Simulation summary

When a neutral Te monovacancy (site 7 of 9) in BiIn2Sb3Te9 (space group #1) (30-atom cell) is calculated with HSE06+D3(BJ), the density of states N(E) averaged over approximately EF ± 0.4 eV is 0.240 states/eV per atom.
When In replacing S (site 3 of 3) in HfS3 (space group #11) (1 in 24) is calculated with r2SCAN+D3(BJ), the unit cell dimension a is 5.180 angstrom, the length of lattice vector b is 3.546 angstrom, the unit cell dimension c is 8.930 angstrom, the doped-site bond distance d_avg, averaged over the 4 nearest neighbours is 2.698 angstrom and the ΔV_atom/V_atom is -0.432 %.
When Au3BaGa2 (space group #191) is calculated with PBEsol+D3(BJ) (remark: doubtful), the density of states N(E) averaged over approximately EF ± 0.4 eV is 0.513 states/eV per atom.
When Sn substituting for Nb (next to 9 Nb and 5 Ta) in Ta2Nb5 (space group C2/m) (1 in 20) is calculated with r2SCAN meta-GGA, the density of states N(E) averaged over approximately EF ± 0.4 eV is 1.157 states/eV per atom.
We ran revPBE0 on CaHg3Mg2O6 (space group #12) and found that its K0 is 85 GPa.
When a neutral Pd-on-Sb antisite in Pd5SbTi (space group #123) (28-atom cell) is calculated with HSEsol, the density of states N(E) averaged over approximately EF ± 0.4 eV is 0.166 states/eV per atom.
When the (11-20) surface of CoIrO6Sr (space group #149) (7.6 Å film) is calculated with DFT-LDA (remark: doubtful), the density of states N(E) averaged over approximately EF ± 0.2 eV is 0.403 states/eV per atom, the spin polarization near the Fermi level is -18.14 % and the largest local spin magnetic moment μ_spin is 1.475 Bohr magnetons.
We ran DFT-LDA on AgBiIn4 (space group #6) (remark: doubtful: it includes the strain energy of another functional's geometry) and found that its heat of formation is 0.04 eV per atom.
In the lab, YTaO4 (C2/c) shows a formation enthalpy of -2067 kJ/mol (powder, 298 K, oxide melt solution calorimetry). When M-YTaO4 (space group C2/c) is calculated with MACE-MPA-0+D3(BJ) (machine-learned potential), the heat of formation is -3.48 eV per atom.
When O4SbSc (space group #14) is calculated with r2SCAN meta-GGA, the unit cell dimension a is 5.715 angstrom, the length of lattice vector b is 4.734 angstrom, the unit cell dimension c is 5.659 angstrom, the density is 5.379 g/cm3, the nearest-neighbor distance averaged over all atoms is 1.991 angstrom and the lattice parameter β (conventional cell) is 111.5 deg.
We ran r2SCAN+SOC on I replacing Se (site 3 of 5) in Se5Ti3 (space group #2) (1 in 20) and found that its density of states N(E) averaged over approximately EF ± 0.4 eV is 0.631 states/eV per atom.
When the (11-20) surface of Ga2Tb (space group #191) (4.2 Å film) is calculated with DFT (PBEsol) (remark: doubtful), the density of states N(E) averaged over approximately EF ± 0.2 eV is 3.139 states/eV per atom.
We ran r2SCAN+D4 on Cd replacing Ga (4-fold site) in Ga3S4 (space group #141) (1 in 12) and found that its density of states N(E) averaged over approximately EF ± 0.4 eV is 0.227 states/eV per atom.
We ran DFT-LDA on the (1 1 0) surface of AuIn2Pd (space group #123) (9.4 Å film) (remark: doubtful: the k-mesh, or the interpolation on it, may be too coarse) and found that its E_vac − EF is 4.60 eV.
When the (0 1 0) surface of Al2La3Sn2 (space group #71) (9.1 Å film) is calculated with r2SCAN meta-GGA, the nearest-neighbor distance averaged over all atoms is 2.922 angstrom, the film thickness (nucleus to nucleus) is 7.083 angstrom and the shortest interatomic distance is 2.541 angstrom.
We ran r2SCAN meta-GGA on La4PPdS2 (space group #10) and found that its calculated band gap is 0.00 eV.
When NbO8Sr3Ta (space group #160) is calculated with r2SCAN meta-GGA, the average electron effective mass is 0.44 m_e.
When Sb substituting for Se (next to 1 Hf and 2 Ta) in TiHf2TaSe8 (space group C2/m) (1 in 24) is calculated with HSE06+D3(BJ) (remark: doubtful: it includes the strain energy of another functional's geometry), the substitutional energy is 1.90 eV.
We ran r2SCAN meta-GGA on the (0 1 0) surface of Fe4Ni5 (space group #71) (13.2 Å film) (remark: doubtful: a label or description may not fit the structure that was computed) and found that its E_vac − EF is 4.14 eV.
We ran vdW-DF3-opt1 on AsCuPdSbSr (space group #129) (remark: doubtful: it includes the strain energy of another functional's geometry) and found that its heat of formation is -0.65 eV per atom.
We ran DFT (PBEsol) on CoMoSi (space group #216) and found that its mean atomic volume is 13.8 Å³ per atom.
When the (1 0 0) surface of AlNi2Ti2 (space group #127) (13.4 Å film) is calculated with HSE12s, the density of states N(E) averaged over approximately EF ± 0.2 eV is 0.616 states/eV per atom.
When AgCuHfIn (space group #216) is calculated with PET-OMAD-S (machine-learned potential), the mean atomic volume is 17.3 Å³ per atom.
When a neutral P-on-Al antisite (site 2 of 4) in Al4As3P (space group #31) (32-atom cell, from the pure elements) is calculated with DFT (PBEsol), the formation energy E_f is 2.58 eV.